{"formula": "α-B", "xc": "AFQMC on the volume (with the RPA's size correction and r2SCAN's curve)", "bulk modulus from auxiliary-field quantum Monte Carlo [GPa]": 213, "V0 (AFQMC) [Å³ per atom]": 7.22, "experimental value": "volume 7.32 Å³/atom (diffraction); B (phase not stated): bulk modulus 178 GPa (measurement temperature between 1 and 300 K)"}
{"formula": "Li₂ZnGeO₄", "sg": "Pc", "xc": "AFQMC on the volume (with the RPA's size correction and r2SCAN's curve)", "bulk modulus from auxiliary-field quantum Monte Carlo [GPa]": 96, "V0 (AFQMC) [Å³ per atom]": 10.84}
{"formula": "K2NiF4-type Ca₂GeO₄", "xc": "AFQMC on the volume (with the RPA's size correction and r2SCAN's curve)", "bulk modulus from auxiliary-field quantum Monte Carlo [GPa]": 157, "V0 (AFQMC) [Å³ per atom]": 11.69, "experimental value": "Ca2GeO4 (Pnma): volume 14.46 Å³/atom (295 K, diffraction)"}
{"formula": "rocksalt LiCl", "sg": "Fm3̄m", "xc": "AFQMC on the volume (with the RPA's size correction and r2SCAN's curve)", "bulk modulus from auxiliary-field quantum Monte Carlo [GPa]": 35, "V0 (AFQMC) [Å³ per atom]": 16.34, "experimental value": "bulk modulus 31.8 GPa (adiabatic), volume 17.00 Å³/atom (diffraction)"}